We ran PBE on Bi3Sn2Pd3Au7 (P3m1) (on the lattice of Au7In3Sn2Bi3) and found that its calculated band gap is 0.00 eV.

When CdHgSe2 (P-4m2) (+1% biaxial strain in the (001) plane, other dimensions held) is calculated with PBEsol0, the calculated band gap is 0.30 eV.

We ran PBE+D4 on Cs2Rb2Cl3Br (P4mm) (-0.8% biaxial strain in the (100) plane) and found that its calculated band gap is 4.68 eV.

We ran PBEsol on TiWSi2 (Pmc2_1) and found that its calculated band gap is 0.00 eV.

We ran PBE on SnTiSrBaO6 (F-43m) and found that its calculated band gap is 3.23 eV.

We ran HSE06 on TiMoTe4 (P4/mmm) (-1.5% biaxial strain in the (001) plane) and found that its calculated band gap is 0.00 eV.

We ran r2SCAN on Al3IrRu4NbTi (Amm2) (-0.75% biaxial strain in the (100) plane) and found that its calculated band gap is 0.00 eV.

We ran SCAN on Mo2SeTe3 (P3m1) (-0.75% biaxial strain in the (0001) plane) and found that its calculated band gap is 0.74 eV.

When Al2YInN4 (Pm) is calculated with PBEsol, the calculated band gap is 1.02 eV.

When wurtzite cadmium(II) selenide (P6_3mc) is calculated with GW (G₀W₀@PBE), the calculated band gap is 1.15 eV. When CdSe (P63mc) is measured, the band gap is 1.73 eV (wurtzite).

We ran revPBE on SnTiSSe3 (P3m1) (remark: doubtful: so small a gap may close between the k-points) and found that its calculated band gap is 0.05 eV.

We ran r²SCAN0 on Ge5HfN8 (Pm) and found that its calculated band gap is 3.90 eV.

We ran LAK on Cu2Cs2Cl3I3 (Cm) and found that its calculated band gap is 0.00 eV.

We ran r2SCAN on chalcopyrite CuInSe2 (I-42d) (-3% uniaxial strain along [001], other dimensions held) (remark: doubtful: so small a gap may close between the k-points) and found that its calculated band gap is 0.07 eV. In the lab, unstrained CuInSe2 (I-42d) shows a band gap of 1.05 eV (optical absorption).

When ordered Hf0.25Ti0.75O2 (Pmmm) is calculated with optB86b-vdW, the calculated band gap is 1.78 eV.

We ran HSE06@PBE on ZnK4P2 (R-3m) (+1% biaxial strain in the (0001) plane) and found that its calculated band gap is 1.64 eV.

When InSbSe3 (C2/m) is calculated with r²SCAN+rVV10, the calculated band gap is 0.00 eV. Experiment gives InSbSe3 (Pnma) a band gap of 0.92 eV (optical measurement).

We ran PBE0+D4 on lithium gallium oxide (P6_3/mmc) and found that its calculated band gap is 5.23 eV. In the lab, LiGaO2 (Pna21) shows a band gap of 5.2 eV.

When SnInSr (Pnma) is calculated with r²SCAN+D3(BJ), the calculated band gap is 0.00 eV.

When Mg2NaKAs2 (P4mm) (-1.5% biaxial strain in the (100) plane) is calculated with PBEsol, the calculated band gap is 0.97 eV.

We ran HSEsol on K3Cl2I (P-6m2) and found that its calculated band gap is 4.47 eV.

When ordered Hf0.75Zr0.25O2 (Amm2) (-2% uniaxial strain along [001]) is calculated with HSE06@PBE, the calculated band gap is 6.24 eV.

We ran PBEsol+SOC on TiMoGe2 (P-6m2) (+0.8% biaxial strain in the (0001) plane) and found that its calculated band gap is 0.00 eV.

When Co4Ni4CN (P4/mmm) is calculated with r2SCAN, the calculated band gap is 0.00 eV.

When NbTa6C7 (R-3m) (at 3 GPa) is calculated with PBEsol, the calculated band gap is 0.00 eV.

When elemental silicon is calculated with PBEsol, the calculated band gap is 0.46 eV. When it is measured, the band gap is 1.1 eV (bulk).

When GeBi2Sb2Te7 (P3m1) is calculated with LDA, the calculated band gap is 0.22 eV.

We ran optB88-vdW on InBN2 (R3m) and found that its calculated band gap is 0.81 eV.

We ran r2SCAN on Ni5PtPd2 (Cmmm) and found that its calculated band gap is 0.00 eV.

When Mo3NbS4Se4 (Pm) is calculated with LDA, the calculated band gap is 0.00 eV.

When TaWSSe3 (P3m1) (-1.2% biaxial strain in the (11-20) plane) is calculated with r²SCAN+rVV10, the calculated band gap is 0.00 eV.

We ran PBEsol on Ni2Cu5 (C2/m) (+1.2% biaxial strain in the (001) plane) and found that its calculated band gap is 0.00 eV.